{"formula": "Ge2 N4 Si1", "sg": "No. 160", "xc": "PBEsol", "orientationally averaged electronic relative permittivity εr,∞": 6.345, "isotropically averaged refractive index n(λ → ∞)": 2.519}
{"formula": "Sr2HfTiO6", "sg": "I4/m", "xc": "r2SCAN", "enthalpy of formation [eV per atom]": -3.61}
{"formula": "WC-type NbN", "case": "(11-20) slab, 10.2 Å thick layer", "experimental value": "NbN (phase not stated): work function = 3.92 eV", "xc": "r2SCAN", "workfunction [eV]": 4.13}
{"formula": "Mo1 Se4 W1", "sg": "No. 59", "case": "two-dimensional crystal, number of layers: 2", "xc": "PET-MAD-S 1.6+D3(BJ) (machine-learned potential)", "energy of cleavage [J/m²]": 0.45}
{"formula": "C1 Si1", "sg": "No. 187", "experimental value": "C1 Si1 (phase not stated): band gap = 2.99 eV (indirect)", "xc": "HSE03", "calculated bandgap [eV]": 1.16}
{"formula": "Au3 Cu1 Sn4", "sg": "No. 164", "xc": "MACE-MPA-0 (machine-learned potential)", "bulk elastic modulus [GPa]": 71}
{"formula": "Ga1 In1 S3", "sg": "No. 161", "case": "(11-20) slab, 9.5 Å thick layer", "xc": "PBEsol", "electron affinity χ [eV]": 5.44}
{"formula": "LiBO2", "sg": "I-42d", "case": "neutral H interstitial, 32-atom cell", "experimental value": "undoped LiBO2 (P21/c): optical gap = 7.56 eV (vacuum-UV transmission cutoff)", "xc": "PBE0@PBE", "remark": "doubtful", "calculated largest Eg near the Fermi energy [eV]": 4.389}